Calculated properties

We ran r2SCAN+D3(BJ) on VTe3 (No. 63) (1 GPa) and found that its average volume per atom is 24 Å3/atom.
When Sc3CoRh2Pt6 (C2/m) (-3.6% biaxial strain in the (001) plane) is calculated with HSE06, the average volume per atom is 15 Å3/atom.
We ran PET-OMat-S+D3(BJ) (machine-learned potential) on Ne (No. 225) and found that its average volume per atom is 20 Å3/atom.
We ran PBEsol on ordered Cd0.2Hg0.8Se (No. 82) and found that its average volume per atom is 29 Å3/atom.
When ordered GeTe0.5S1.5 (No. 5) is calculated with PET-OMat-S+D3(BJ) (machine-learned potential), the average volume per atom is 26 Å3/atom.
Measurements on C6H8N2O2 (P21/c) at ambient pressure find a volume of 9.31 Å³/atom (293 K, diffraction). We ran rVV10 on C6H8N2O2 (No. 14) (3 GPa) and found that its average volume per atom is 8 Å3/atom.
We ran r2SCAN on NiGa2P3 (No. 8) and found that its average volume per atom is 19 Å3/atom.
We ran r2SCAN on Ca2LuRuO6 (C2/m) and found that its average volume per atom is 13 Å3/atom.
When SrGaAlS4 (No. 125) is calculated with PET-OMat-S (machine-learned potential), the average volume per atom is 24 Å3/atom.
We ran EAM (force field) on Mo2Ni (No. 140) and found that its average volume per atom is 14 Å3/atom.
We ran PET-OMat-S (machine-learned potential) on ordered Hf0.5Ti0.5TaSi4 (No. 3) and found that its average volume per atom is 15 Å3/atom.
When In3PAsSb (No. 6) ((001) biaxial strain, ε = +2%) is calculated with LDA, the average volume per atom is 29 Å3/atom.
We ran HSE06 on ordered ZrIrSi0.75Ge0.25 (No. 6) ([100] axis strained uniaxially by -4.5%) and found that its average volume per atom is 16 Å3/atom.
When C14H10N4S4 (No. 12) ([001] axis strained uniaxially by -1.2%) is calculated with r2SCAN+D3(BJ), the average volume per atom is 11 Å3/atom.
We ran rigid-ion Morse (force field) on CaZn2O3 (Immm) (at 5 GPa) and found that its average volume per atom is 11 Å3/atom.
When Fe3Co2Pt6Ni (No. 38) (4.5 GPa) is calculated with EAM (force field), the average volume per atom is 13 Å3/atom.